DFT results

Formula & Space group & Functional & Cell volume per atom [Å^3/atom] & observed \\
\hline
CaAl2B28 & P1 & r2SCAN meta-GGA & 8.0 & - \\
Nb5VIr2 & P-4m2 & r2SCAN meta-GGA & 16.5 & - \\
silicon dioxide & Cmce & r2SCAN meta-GGA & 17.2 & SiO2 (P3121): volume 12.58 Å³/atom (diffraction) \\
Ba5OSe4 & I4 & r²SCAN+rVV10 & 33.2 & - \\
PtZnSb & F-43m & r2SCAN meta-GGA & 19.8 & - \\
LuUO4 & R-3m & r²SCAN+U & 12.5 & - \\
CsBaSbF6 & P3 & r2SCAN meta-GGA & 18.1 & - \\
Pr2Co5B2 & Cmcm & r2SCAN meta-GGA & 13.1 & - \\
La2MgGa2 & P4/mbm & r2SCAN meta-GGA & 27.1 & - \\
TaNbWRu & F-43m & r2SCAN meta-GGA & 16.2 & - \\
C13H9BrN2O2 & P21 & r²SCAN+rVV10 & 10.1 & - \\
La3RhAuO & P21/m & r2SCAN meta-GGA & 27.0 & - \\